Simulation summary

MoTi$_{2}$HfSi$_{4}$ (Pmmm)
functional: r2SCAN
formation energy: -0.4 eV/atom

Sn$_{4}$Ge$_{2}$Se$_{3}$Te$_{3}$ (P2/m)
functional: LDA
Hill shear modulus: 37.64 GPa
VRH Young's modulus: 92.28 GPa
isotropic Poisson ratio (VRH): 0.226
longitudinal wave velocity of the polycrystalline aggregate: 4.053 km/s
S-wave velocity of the polycrystalline material: 2.412 km/s
Θ$_{D}$ (elastic): 266.6 K

Hf2SSeTe2 (No. 156)
functional: optB88-vdW
electronic density of states near the Fermi level (within about 0.2 eV): 0.144 states/eV per atom

VOBr, sheet, on the lattice of TiOBr
functional: r2SCAN+rVV10
calculated bandgap: 0.3 eV

face-centered cubic cobalt
functional: LDA
electronic density of states near the Fermi level (within about 0.2 eV): 1.110 states/eV per atom
mean Fermi speed: 3.819 10⁵ m/s
spin polarization around the Fermi energy: -70.62 %
maximum spin magnetic moment on a single atom: 1.595 Bohr magnetons
experimental value: Co (cubic close-packed (fcc), nanocrystalline, Fm-3m): ordered moment = 1.8 μB (film, 21.6 nm, for Co, 300 K, SQUID magnetometry)

CaSnZr2O6 (P4/mmm)
functional: PBE
formation energy: -2.8 eV/atom

nickel oxide (NiO), two-dimensional structure
functional: PBE
electronic density of states near the Fermi level (within about 0.2 eV): 0.705 states/eV per atom
spin polarization around the Fermi energy: -44.68 %
maximum spin magnetic moment on a single atom: 0.868 Bohr magnetons

Fe2Co2N (P4/mmm), at 5 GPa
functional: vdW-DF-C09
net spin moment: 1.5 Bohr magnetons per atom

AlScP$_{2}$ (P3m1)
functional: GW (G0W0 from PBE)
calculated bandgap: 2.6 eV

LuInGa2O6 (P-3m1)
functional: SevenNet-l3i5 (machine-learned potential)
bulk modulus B: 167 GPa

W2MoO9 (Cmmm)
functional: SevenNet-l3i5 (machine-learned potential)
remark: without LO-TO splitting
maximum zone-center phonon frequency (no LO-TO splitting): 975 cm^-1

CrNbCSi (R3m), -0.8% biaxial strain in the (0001) plane
functional: vdW-DF-cx
electronic density of states near the Fermi level (within about 0.2 eV): 0.920 states/eV per atom
mean Fermi speed: 2.672 10⁵ m/s
spin polarization around the Fermi energy: -9.84 %
maximum spin magnetic moment on a single atom: 0.257 Bohr magnetons

AgZrTeSe (R3m), at 6 GPa
functional: BLYP
electronic density of states near the Fermi level (within about 0.2 eV): 0.571 states/eV per atom
mean Fermi speed: 4.154 10⁵ m/s

Pt$_{6}$FeMn (P4/mmm)
functional: PW91
net spin moment: 1.1 Bohr magnetons per atom

Al$_{2}$GaP$_{3}$ (P3m1)
functional: PBEsol
Hill shear modulus: 47.92 GPa
VRH Young's modulus: 121.2 GPa
c$_{11}$: 159.1 GPa
c$_{12}$: 54.27 GPa
c$_{13}$: 44.77 GPa

CuCo (P3m1), +1.5% biaxial strain in the (0001) plane, other dimensions held
functional: WC
calculated bandgap: 0.0 eV

ordered Ta$_{0.5}$Nb$_{0.5}$Al$_{3}$ (C2/m)
functional: r2SCAN
electronic density of states near the Fermi level (within about 0.4 eV): 0.134 states/eV per atom

PbSc2ZrO6 (R32)
functional: TPSS
electron effective mass m*: 0.74 m_0

GeSi$_{5}$ (P3m1)
functional: r2SCAN
mean atomic volume: 21 Å³/atom

SnTaSe$_{4}$, two-dimensional structure
functional: PBE
cell parameter a: 3.683 Å
lattice parameter b: 6.828 Å
mean nearest-neighbor separation: 2.633 Å
vertical height h between the lowest and highest atoms: 3.132 Å

ReMoWS$_{6}$, two-dimensional structure
functional: PBEsol
electronic density of states near the Fermi level (within about 0.2 eV): 0.527 states/eV per atom

Al$_{2}$V$_{3}$N (P4$_{1}$32), +3% biaxial strain in the (001) plane
functional: r2SCAN
mean atomic volume: 12 Å³/atom

SnGeSe2 (Pmc21)
functional: GW (G0W0 from PBE)
calculated min. direct gap: 1.187 eV

TaCrS$_{4}$ (P$\bar{6}$m2)
functional: rev-vdW-DF2
bulk modulus B: 55 GPa